r²SCAN predicts that silicon diphosphate (SiP2O7) (space group C2, No. 5) has a volume of 9.7 Å³/atom. As measured, SiP2O7 (P21/c) has a volume of 10.88 Å³/atom (diffraction).